DFT results

K2Al3 [I4/mmm] by HLE16 => calculated band-gap energy 0.60 eV
Li2GeO3 [Cmc21, orthorhombic] by DFT-HSE06 => calculated band-gap energy 5.64 eV; vs experimental value: optical gap 6.0 eV
Pb5GeO8 [P-1, triclinic], +2% biaxial strain in the (001) plane, other dimensions held by LAK => calculated band-gap energy 2.61 eV
CrAgCuO4 [I-4, tetragonal] by vdW-DF2 (remark: doubtful) => reciprocal of the direction-averaged inverse hole effective mass 1.430 m0
Ni5Mo [P-62m, hexagonal] by DFT-r2SCAN (remark: doubtful: it includes the strain energy of another functional's geometry) => ΔH_f 0.01 eV atom⁻¹
SnCo4Fe3 [P4/mmm, tetragonal] by PET-OMat-S (machine-learned potential) (remark: without LO-TO splitting) => ω_max(Γ) 270 1/cm
Pt3Se [Cmcm, orthorhombic] by DFT-r2SCAN => mean atomic volume 17.0 Å³/atom
La2YBiTe2 [Imm2], +2.4% uniaxial strain along [001], other dimensions held by HSE12 => average DOS within approximately ±0.2 eV of the Fermi level 0.415 states/eV per atom, strain energy 5.595 meV atom⁻¹, uniaxial stress (tension positive) 2.196 GPa